First-principles data

Crystal & Symmetry & System & Functional & Remark & Result & measured \\
\hline
In4PSb3 & P3m1 & +1.6% biaxial strain in the (0001) plane & PET-OMAD-S (machine-learned potential) & - & strain energy per atom 4.448 meV per atom; average in-plane stress (tensile positive) 1.355 GPa & - \\
Cl2Co & - & ultrathin sheet & GGA-PBEsol & - & electron work function 6.0 eV & - \\
LaO7Rb2V2 & P-1 & - & PBE+U & - & unit-cell parameter a 5.569 angstrom; cell parameter along the b axis 5.578 angstrom; cell length c 11.44 angstrom & - \\
FNPbSr & R3m & on the lattice of BaSrNF & GGA-PBEsol & - & directional harmonic mean hole mass ⟨1/mh*⟩⁻¹ 1.444 m0 & - \\
Al2AsBi & R3m & - & PET-OMAD-S (machine-learned potential) & - & formation enthalpy -0.1 eV per atom & - \\
In4Pd & C2/m & - & GGA-PBEsol & - & near-Fermi-level density of states (DOS, window half-width ≈ 0.2 eV) 0.374 states/eV per atom & - \\
AgAl3Ni & R3m & - & EAM (force field) & - & cell volume per atom 16 A^3/atom & - \\
In2GaAlP4 & I-4 & -2% biaxial strain in the (100) plane & PBE0@PBE & - & calculated band gap 2.8 eV & unstrained Al0.25Ga0.25In0.5P (alloy, F-43m): band gap = 2.25 eV (disordered alloy, at direct-indirect crossover composition) \\
AuGaTe2 & P3m1 & +1% biaxial strain in the (0001) plane & LDA & doubtful & average Fermi velocity 3.673 10⁵ m/s & - \\
BGaP2 & P-4m2 & - & GW (G₀W₀@PBE) & - & calculated band gap 1.0 eV & - \\
Cd5Se6Zn & P-3m1 & - & revPBE & - & calculated band gap 0.0 eV & - \\
O6Pb2SnTi & P4/mmm & at 6 GPa & GGA-PBEsol & - & cell volume per atom 12 A^3/atom & - \\
Ge5N8Si & Pm & -3% biaxial strain in the (010) plane, other dimensions held & GGA-PBEsol & - & average in-plane stress (tensile positive) -15.28 GPa & - \\
As2CoLi2Mn & P-4m2 & +1.2% biaxial strain in the (001) plane & revTPSS & doubtful & near-Fermi-level density of states (DOS, window half-width ≈ 0.2 eV) 0.479 states/eV per atom; spin polarization ratio near the Fermi energy 19.30 %; maximum site-projected spin moment 2.899 μB & - \\
HfSiTa & P3212 & - & MS2 & - & near-Fermi-level density of states (DOS, window half-width ≈ 0.2 eV) 0.645 states/eV per atom & - \\
MoSe4W & P-6m2 & +0.5% biaxial strain in the (0001) plane & GW (G₀W₀@PBE) & - & calculated band gap 1.2 eV & Mo0.5W0.5Se2 (monolayer, P63/mmc): optical gap = 1.57 eV (monolayer, 300 K, photoluminescence) \\
Cu4O2SSe & P2 & - & r²SCAN & - & near-Fermi-level density of states (DOS, window half-width ≈ 0.2 eV) 0.424 states/eV per atom & - \\
BaBiIn & I41md & - & WC & - & near-Fermi-level density of states (DOS, window half-width ≈ 0.2 eV) 0.518 states/eV per atom & - \\
AsNb & P63/mmc & - & r²SCAN & - & cell volume per atom 18 A^3/atom & AsNb (I41md): volume = 17.39 Å³/atom (diffraction) \\
AlIn7P3Sb5 & P3m1 & - & GGA-PBEsol & - & formation enthalpy -0.1 eV per atom & - \\
InLiS2 & P3m1 & - & GGA-PBEsol & - & second-order elastic constant C13 20.93 GPa; second-order elastic constant C33 50.32 GPa; second-order elastic constant C44 10.07 GPa; ν (Hill average) 0.332; polycrystalline P-wave velocity 4.048 km s⁻¹; transverse acoustic velocity vT in polycrystalline form 2.029 km s⁻¹ & - \\
As2SiZn & P3m1 & - & rev-vdW-DF2 & - & near-Fermi-level density of states (DOS, window half-width ≈ 0.2 eV) 0.207 states/eV per atom; average Fermi velocity 4.127 10⁵ m/s & - \\
HfNbC2 & R-3m & - & MACE-MPA-0 (machine-learned potential) & - & cell volume per atom 12 A^3/atom & - \\
I2NbO & C2 & - & PBE0@PBE & - & calculated direct band gap 2.414 eV & - \\